Computed values

Cd2BaP2 [No. 164], +1.6% biaxial strain parallel to (0001); LDA; computed band gap: 0.50 eV; vs experiment: unstrained Cd2BaP2 (P-3m1): band gap = 1.46 eV (powder, photoluminescence)
PbHfBa2O6 [No. 123]; MACE-MPA-0 (machine-learned potential); shear modulus (Hill average): 71.14 GPa; Young's modulus (Hill average): 179.8 GPa; elastic constant C11: 237.8 GPa; elastic constant C12: 72.37 GPa; elastic constant C13: 72.29 GPa; elastic constant C33: 233.3 GPa
NbWV2O8 [Cmm2], no spin; PBEsol; density of states within about 0.4 eV of the Fermi level: 0.567 states/eV per atom; energy relative to the ferromagnetic start: 72.08 meV per V atom
AgCuCl2 [P3m1], +1.2% biaxial strain in the (0001) plane; PBE; strain normal to the (0001) plane: -1.187 %